Crystal & Symmetry & System & Method & Remark & Result & observed \\
\hline
ruthenium cobalt silicide RuCoSi2 & P4/mmm & (001) in-plane biaxial strain of -1.5% & DFT (PBEsol) & - & a-axis length 2.832 Å; c-axis lattice parameter 5.590 Å; mass density 8.005 g cm⁻³; average distance from each atom to its closest neighbor 2.417 Å; shortest Ru–X distance (X in the first shell) 2.495 Å; longest Ru–neighbour distance in the first coordination sphere 2.832 Å & - \\
Al8As7Sb & Pm & +1% biaxial strain in the (001) plane & DFT (PBEsol) & - & strain energy 1.693 meV per atom; mean in-plane normal stress in the tension-positive convention 1.168 GPa & - \\
cobalt hafnium silicide Co2HfSi2 & I4/mmm & (001) in-plane biaxial strain of +0.8% & DFT (PBEsol) & - & DOS near E_F (about ±0.2 eV) 0.547 states/eV per atom; strain energy 1.953 meV per atom; mean in-plane normal stress in the tension-positive convention 2.688 GPa & - \\
ordered Sn0.5Si1.5GeC & Pmm2 & -0.75% [010] uniaxial strain & DFT (PBE) & - & DOS near E_F (about ±0.2 eV) 0.343 states/eV per atom & - \\
GeSi11 & Cm & lattice parameters set to SnSi11 values & DFT (PBE) & doubtful & conduction-band effective mass 0.28 m_0 & - \\
ErYInCd & F-43m & - & PET-OMat-S (machine-learned potential) & - & arithmetic mean of the Voigt and Reuss shear moduli 23.02 GPa; polycrystalline Young's modulus (Hill) 60.88 GPa; second-order elastic constant C11 66.31 GPa; second-order elastic constant C12 52.46 GPa; second-order elastic constant C44 48.36 GPa; Hill-averaged Poisson ratio 0.322 & - \\
SnSiO4 & P21 & +1.2% uniaxial strain along [100] & r2SCAN meta-GGA & - & longest Si–neighbour distance in the first coordination sphere 1.634 Å; mean ε_trans -0.174 % & - \\
InGa3Se4 & Cm & +2.25% uniaxial strain along [100] & HSE06@PBE & - & theoretical E_gap 1.41 eV & - \\
Y2GeSiO7 & C2/m & -3% [100] uniaxial strain & PET-OMAD-S (machine-learned potential) & - & strain energy 3.984 meV per atom; uniaxial normal stress (compression negative) -3.084 GPa & - \\
lutetium tantalum oxide LuTaO4 & P-4m2 & 3 GPa & DFT (PBEsol) & - & lowest q = 0 optical phonon frequency ν_opt (minus sign if imaginary) -134.7 cm^-1 & - \\
CuGaAsF & I212121 & - & PET-MAD-S 1.6 (machine-learned potential) & - & formation energy -0.79 eV per atom & - \\
ordered Sr0.75Ca0.25Se & Cmmm & - & DFT (PBE) & doubtful & conduction-band effective mass 0.40 m_0 & - \\
wurtzite MgO & P63mc & +4.5% shear strain between [11-20] and [1-100] & rigid-ion Morse (force field) & - & strain energy 2.101 meV per atom; shear stress component 1.243 GPa & - \\
ordered Ge0.25Sn0.75 & P-4m2 & - & DFT (PBE) & - & arithmetic mean of the Voigt and Reuss shear moduli 22.48 GPa; polycrystalline Young's modulus (Hill) 56.87 GPa; second-order elastic constant C11 72.54 GPa; second-order elastic constant C12 18.89 GPa; second-order elastic constant C13 29.37 GPa; second-order elastic constant C33 62.23 GPa & - \\
Li2TaPO6 & R3 & - & DFT (PBE) & - & formation energy -2.32 eV per atom & - \\
scandium tin oxide Sc2SnO5 & Pnma & - & DFT (PBEsol) & - & formation energy -2.73 eV per atom & - \\
CsS2O6 & Fd-3m & - & r2SCAN meta-GGA & - & mass density 4.910 g cm⁻³; average distance from each atom to its closest neighbor 1.873 Å; a-axis length 9.255 Å; S-site bond length averaged over the 6 nearest neighbours 1.751 Å & - \\
SiGe & Imm2 & - & HSE03 & - & theoretical minimum direct band gap 0.770 eV & - \\
orthorhombic ZnSiN2 & - & +1.5% [100] uniaxial strain, lateral dimensions fixed & MACE-MPA-0+D3(BJ) (machine-learned potential) & - & strain energy 2.573 meV per atom; uniaxial normal stress (compression negative) 5.237 GPa & - \\
ordered Ge0.25Si0.75 & C2/m & 1 GPa & DFT (PBEsol) & without LO-TO splitting & highest Γ-point phonon frequency 506 cm^-1 & Ge0.25Si0.75 (diamond-type random alloy, Fd-3m): highest zone-centre phonon = 502 cm⁻¹ (film, 300 K, Raman scattering) \\
ordered Sn0.3Ge0.3Si0.4 & Imm2 & - & revPBE & - & DOS near E_F (about ±0.2 eV) 0.080 states/eV per atom & - \\
delafossite AgTaN2 & R-3m & (11-20) in-plane biaxial strain of -0.5% & r2SCAN meta-GGA & doubtful & conduction-band effective mass 0.37 m_0 & - \\
zinc iron bromide Zn3FeBr8 & - & freestanding sheet & r2SCAN meta-GGA & - & DOS near E_F (about ±0.2 eV) 0.437 states/eV per atom; spin polarization P close to the Fermi level -100 %; maximum local spin moment 3.581 Bohr magnetons & - \\
WZ InAs & - & - & DFT (PBE) & - & bulk modulus K 48 GPa & InAs (cubic, F-43m): bulk modulus = 58 GPa \\
tantalum niobium nitride TaNb5N6 & P-62m & - & r2SCAN meta-GGA & - & DOS near E_F (about ±0.4 eV) 0.176 states/eV per atom & - \\
SiO2 & Pccn & - & DFT (PBE) & - & theoretical E_gap 5.75 eV & SiO2 (quartz, P3121): band gap = 9.0 eV (approximate) \\
cubic SrTiO3 & Pm-3m & at 8 GPa & GW (G0W0 from PBE) & - & theoretical E_gap 3.34 eV & SrTiO3 (Pm-3m) at ambient pressure: band gap = 3.2 eV (powder, photoelectrochemical photocurrent spectrum) \\
honeycomb Na2IrO3 & - & - & DFT-LDA & - & net magnetic moment μ 0.13 Bohr magnetons per atom & - \\
TiSiO4 & C2 & +1.5% uniaxial strain along [001] & HSEsol & - & theoretical minimum direct band gap 5.379 eV & - \\
SbVSe4 & - & freestanding sheet & DFT (PBE) & not the ground state; doubtful & maximum local spin moment 1.140 Bohr magnetons & - \\
Ti2W2AlC3 & P3m1 & - & r2SCAN+rVV10 & - & DOS near E_F (about ±0.4 eV) 0.278 states/eV per atom & - \\
CaAl2HfO6 & Imm2 & - & DFT (PBEsol) & - & atomic volume 9.9 A^3/atom & - \\